Calculated properties

1. rock-salt silver chloride [#225]: AFQMC on cohesion (with the RPA's size correction) cohesive energy by AFQMC 2.80 eV per atom, share of the cohesive energy that comes from correlation 40 %; vs experiment: cohesive energy = 533.3 kJ/mol, or 2.7636 eV per atom (enthalpy of atomisation at 298.15 K)
2. RbLi2NiF6 [#2]: r²SCAN+U volume 12.8 Å³/atom
3. CsFeO2 [#122]: r²SCAN+U+rVV10 largest atomic moment 3.66 μB, magnetisation 0.00 T, lead of parallel spins over the best other order -348 meV per magnetic atom; vs experiment: CsFeO2 (Pbca): ordered moment = 3.9 μB (for Fe, neutron powder diffraction)
4. HfPt4 [#123]: r²SCAN energy of formation -0.92 eV/atom
5. ScMgSn [#139]: r²SCAN bulk modulus 65 GPa
6. NaMn2CrO6 [P63/m]: r²SCAN+rVV10 (remark: the magnetic order is undecided) net moment 0.00 μB/atom
7. Li2CdGeS4 [Pmn21]: r²SCAN density 3.18 g/cm³, energy above competing phases -29 meV/atom, cohesive energy 3.49 eV/atom
8. GdRh3 [#194]: r²SCAN density 11.21 g/cm³, energy above competing phases -12 meV/atom, cohesive energy 5.65 eV/atom, states at Fermi level 0.83 per eV per atom
9. Tl6Au5Te6 [#2]: r²SCAN+rVV10 net moment 0.00 μB/atom
10. titanium trihydride [#225]: r²SCAN volume 5.6 Å³/atom
11. B2CN [#115]: r²SCAN volume 6.3 Å³/atom
12. HfNi3 [R-3m]: r²SCAN calculated band gap 0.00 eV
13. Rb2CrCl4F2 [#139]: r²SCAN+rVV10 volume 24.1 Å³/atom
14. LaMn7O12 [C2/m]: r²SCAN+U density 5.66 g/cm³, energy above competing phases 6 meV/atom, states at Fermi level 0.14 per eV per atom
15. Zn2Ga [#164]: r²SCAN density 7.15 g/cm³, energy above competing phases 65 meV/atom, cohesive energy 1.86 eV/atom, states at Fermi level 0.25 per eV per atom
16. MoSi2O5(AsO4) [#7]: r²SCAN+U volume 13.3 Å³/atom
17. ZnTlP [P213]: HSE calculated least direct gap 1.59 eV
18. TlTiF5 [#74]: r²SCAN density 5.08 g/cm³, cohesive energy 4.84 eV/atom
19. Na3Cu8Se8 [#164]: r²SCAN+rVV10 net moment 0.00 μB/atom
20. rhombohedral barium cerate [#167]: GGA-PBE net moment 0.00 μB/atom
21. RbSbB2O6 [#31]: HSE calculated band gap 4.84 eV
22. CaGeF6 [#225]: r²SCAN0 net moment 0.00 μB/atom
23. K2NaCuGe4 [#59]: GGA-PBE density 3.30 g/cm³, energy above competing phases 19 meV/atom, cohesive energy 2.82 eV/atom
24. Sr3(SO4)2(TeO3) [P1]: HSE calculated least direct gap 6.11 eV